{"formula": "orthorhombic FeRuB₂", "sg": "Imm2, #44", "xc": "PBEsol", "DOS within ~0.2 eV of E_F [states/eV per atom]": 0.434, "mean Fermi speed [10⁵ m/s]": 4.069, "Voigt–Reuss–Hill shear modulus [GPa]": 150.9, "isotropic Young's modulus in the Voigt–Reuss–Hill (VRH) scheme [GPa]": 387.4, "ν_H": 0.283, "longitudinal sound speed in the polycrystalline material [km s⁻¹]": 7.889}
{"formula": "rhombohedral Mg₂CdZnSe₄", "sg": "R3m, #160", "xc": "HSE06", "E_f [eV/atom]": -1.10}
{"formula": "tetragonal Ba₅In", "sg": "P4/mmm, #123", "case": "ε_biax = +2.4% in the (100) plane, all other strains zero", "xc": "TASK", "DOS within ~0.2 eV of E_F [states/eV per atom]": 1.113}
{"formula": "V2PdSi2", "sg": "Immm", "xc": "r2SCAN+SOC", "mean atomic volume [Å^3/atom]": 13.6}
{"formula": "triclinic AuSeCl", "sg": "P-1, #2", "xc": "optB86b-vdW", "E_f [eV/atom]": -0.23}
{"formula": "hexagonal Mo₂Pt₃Ni", "sg": "P-6m2, #187", "xc": "HSE06", "remark": "doubtful: the cells may be in different spin or electronic states, so their differences needn't come from the stated change", "DOS within ~0.2 eV of E_F [states/eV per atom]": 0.701}
{"formula": "tetragonal Rb₂LiTeH", "sg": "P4/mmm, #123", "xc": "PBEsol", "directional harmonic mean hole mass ⟨1/m_h*⟩⁻¹ [m_e]": 0.548, "Voigt–Reuss–Hill shear modulus [GPa]": 8.37, "isotropic Young's modulus in the Voigt–Reuss–Hill (VRH) scheme [GPa]": 21.81, "C11 [GPa]": 41.44, "C12 [GPa]": -1.85}
{"formula": "CaAuP", "sg": "Amm2", "xc": "HSE06", "DOS within ~0.4 eV of E_F [states/eV per atom]": 0.170}
{"formula": "Zr2AuCd", "sg": "P4mm", "xc": "PBEsol", "direction-averaged resistivity scaling figure of merit (ρ_0λ) [10⁻¹⁶ Ω m²]": 19.70, "basal-plane ρλ [10⁻¹⁶ Ω m²]": 15.55, "ρ_0λ along c [10⁻¹⁶ Ω m²]": 42.33, "ν_H": 0.335, "longitudinal sound speed in the polycrystalline material [km s⁻¹]": 4.225, "v_t (polycrystal) [km s⁻¹]": 2.104}
{"formula": "monoclinic zinc tantalate", "sg": "C2/m, #12", "xc": "MACE-MPA-0 (machine-learned potential)", "remark": "without LO-TO splitting", "ω_max(Γ) [cm^-1]": 849}
{"formula": "1T-titanium disulphide", "xc": "rVV10", "mean atomic volume [Å^3/atom]": 19.5, "expt.": "volume 19.14 Å³/atom (diffraction)"}
{"formula": "rhombohedral B₅N₂As₃", "sg": "R3m, #160", "xc": "r2SCAN", "mean atomic volume [Å^3/atom]": 10.6}
{"formula": "tetragonal FePt₂Ni", "sg": "P4/mmm, #123", "case": "-2.25% [001] uniaxial strain", "xc": "r2SCAN", "DOS within ~0.2 eV of E_F [states/eV per atom]": 0.574, "mean Fermi speed [10⁵ m/s]": 4.318, "spin polarization near E_F [%]": -56.49, "maximum atom-resolved spin moment [μ_B]": 3.488, "strain energy E_s [meV/atom]": 3.907, "uniaxial stress (tension positive) [GPa]": -4.122}
{"formula": "tetragonal La₂W₄SiGe₃C₂", "sg": "I4mm, #107", "case": "-1.6% [110] uniaxial strain", "xc": "PET-MAD-S 1.6 (machine-learned potential)", "remark": "without LO-TO splitting", "ω_max(Γ) [cm^-1]": 822}
{"formula": "trigonal Pd₃InCu₂", "sg": "P-3m1, #164", "xc": "r2SCAN", "ρ_calc [g/cc]": 10.32, "average nearest-neighbor distance ⟨d_NN⟩ [Å]": 2.629, "cell length a [Å]": 2.903, "unit-cell parameter c [Å]": 12.37, "In-site bond length averaged over the 12 nearest neighbours [Å]": 2.838}
{"formula": "cubic AlGa₃N₄", "sg": "P-43m, #215", "xc": "LDA", "mean atomic volume [Å^3/atom]": 10.9}